Computed values

compound	symmetry	system	theory	mean atomic volume [Å3/atom]	expt.
Ge2SnTiO6	P4/mmm, No. 123	-	BLYP	13.0	-
ZrTiN2	R-3m	-0.8% biaxial strain in the (0001) plane	PBEsol	10.5	-
ordered In0.5Ga0.5N	P3m1, No. 156	-1% biaxial strain in the (10-10) plane	PBEsol	13.2	-
Nb2CN	P3m1, No. 156	+1.2% uniaxial strain along [1-100]	PET-OMat-S (machine-learned potential)	14.0	-
Co4HfNbSi4	Cmmm, No. 65	+2.4% biaxial strain in the (010) plane	MACE-MPA-0 (machine-learned potential)	13.3	-
BaCaZr2O6	Imm2	-	SevenNet-l3i5 (machine-learned potential)	14.5	-
GaAlP2	P-4m2	-0.5% biaxial strain in the (001) plane	GFN1-xTB (tight binding)	21.8	-
hP12-WB2	P63/mmc	-1.6% biaxial strain in the (10-10) plane	LDA	8.7	unstrained WB2 (P63/mmc): volume 8.91 Å³/atom (diffraction)
Sb	Pm-3m, No. 221	at 2 GPa	r2SCAN	28.5	Sb (Pm-3m) at ambient pressure: volume 31.55 Å³/atom (diffraction)
Ba3HfTi2O9	P4/mmm, No. 123	-	PET-OMat-S (machine-learned potential)	13.7	-
TaC	F-43m, No. 216	-	r2SCAN	13.9	TaC (Fm-3m): volume 11.04 Å³/atom (diffraction)
GeTi2SnO6	P4/mmm	-	PBEsol	11.6	-
ThCr2Si2-type ScCo2Si2	-	-	PET-OMat-S (machine-learned potential)	13.7	-
CoNi3Ge2Si2	Pm, No. 6	+1.5% biaxial strain in the (001) plane	SevenNet-l3i5 (machine-learned potential)	12.9	-
CGeSi14	P-42m	-	PBEsol	18.8	-
CuAu-ordered Ga2SbAs	P-4m2	+1% biaxial strain in the (001) plane	r2SCAN+SOC	26.0	-
ScInN2	R-3m	+3% uniaxial strain along [0001]	PBEsol	12.2	-
In5BN6	R3, No. 146	-	MACE-MPA-0 (machine-learned potential)	13.7	-
In2Ga5N7	I-4m2, No. 119	-0.8% biaxial strain in the (001) plane	SevenNet-0+D3(BJ) (machine-learned potential)	12.5	-
YNbO4	P-4m2, No. 115	at 20 GPa	r2SCAN	10.5	YNbO4 (C2/c) at ambient pressure: volume 12.36 Å³/atom (diffraction)
NaCuZnO2	I4mm	at 7.5 GPa	PET-OMAD-S (machine-learned potential)	11.3	-
Pb5Sn2S5Se2	R3m, No. 160	+3% biaxial strain in the (10-10) plane	PBE	28.4	-
YAlS3	R-3c, No. 167	at 2.5 GPa	PBEsol	18.5	-
1T-TiSe2	-	at 2 GPa	LDA	19.0	TiSe2 (P-3m1) at ambient pressure: volume 21.60 Å³/atom (diffraction)